As measured, Mg0.5Zn0.5O (alloy) has a band gap of 4.5 eV (film, metastable solid solution). MgZnO2 [P3m1] (P3m1 order with 50% unlike pairs) was studied in AM05, where its calculated band gap equals 1.69 eV.

Within r2SCAN meta-GGA, PbSn9 [C2] (at 2 GPa) is found to have an electronic DOS g(E_F) of 0.375 states/eV per atom.

Within DFT (PBEsol), Ge3Si3N8 [C2] is found to have a static dielectric constant of 10.7.

Nb2SiN [P4/mmm] (+1.5% shear strain between [110] and [001]) was studied in DFT (PBEsol), where its D(E) averaged from about 0.2 eV below to about 0.2 eV above E_F equals 0.606 states/eV per atom, its average electron speed at the Fermi level equals 5.514 10⁵ m/s, its strain energy E_s equals 0.629 meV atom⁻¹ and its shear stress component equals 1.002 GPa.

K₃NaTe₂O₈ [P3̄m1] was studied in DFT (PBEsol), where its average electron effective mass equals 0.54 m_e.

Sn₄S₇Se [P3m1] (biaxial ε_∥ = +2.4%, (0001) plane) was studied in PBE+D3(BJ), where its calculated band gap equals 0.85 eV.

K₂AgTlF₆ (potassium silver thallium fluoride) [Fm3̄m] was studied in DFT (PBEsol) (remark: doubtful: the gap is so narrow that the bands may be crossed or inverted), where its calculated band gap equals 0.10 eV.

Within DFT (PBEsol), Mg₃S₂Se [I4̄m2] is found to have a ρ_calc of 2.525 g/cm³, a ⟨d_NN⟩ of 2.472 angstrom, a unit cell dimension a of 4.066 angstrom, a c-axis length of 17.19 angstrom and an avg. NN distance at the Mg site (4 neighbors) of 2.488 angstrom.

Within PET-OMat-S (machine-learned potential), ZrTiSi₂ (zirconium titanium silicide) [Pmn2₁] (uniaxially strained by -3% along [100]) is found to have an average volume per atom of 16.2 Å³ per atom.

CdInGaO₄ (cadmium indium gallium oxide) [Imma] (biaxial ε_∥ = -2.25%, (100) plane) was studied in DFT (PBE), where its average volume per atom equals 12.9 Å³ per atom.

When Sr2ZnS3 (Pnma) is measured, a = 8.458, b = 4.069, c = 16.401 Å (powder, on the paper's own axes). Sr₂ZnS₃ (strontium zinc sulfide) [Pnma] was studied in DFT (PBE), where its unit cell dimension a equals 8.536 angstrom, its unit cell dimension b equals 4.094 angstrom, its c-axis length equals 16.51 angstrom, its ρ_calc equals 3.878 g/cm³, its ⟨d_NN⟩ equals 2.572 angstrom and its shortest center-to-vertex distance in the S coordination polyhedron equals 2.337 angstrom.

Within r2SCAN meta-GGA, MgZnAsCl [P3m1] (pressurized to 3 GPa) is found to have a volume change of -14.22 %.

Within DFT (PBEsol), Sr₂BN₂Cl [R3̄m] (with the lattice vectors of Sr₂BN₂Br) is found to have a static dielectric constant of 9.1.

Within DFT (PBEsol), bismuth antimonide [P2/c] (under biaxial strain of +1% in the (001) plane, other dimensions fixed) is found to have a strain energy E_s of 2.336 meV atom⁻¹ and a ⟨σ_∥⟩ (tension positive) of 1.127 GPa.

Within PBE+U, NaCoZr2F11 [C2/m] is found to have a total magnetic moment per atom of 0.20 Bohr magnetons per atom.

Zn2SeTe [P3m1] (-2.4% uniaxial strain along [0001]) was studied in Stillinger-Weber (force field), where its strain energy E_s equals 3.923 meV atom⁻¹ and its axial stress under uniaxial loading (tensile positive) equals -2.032 GPa.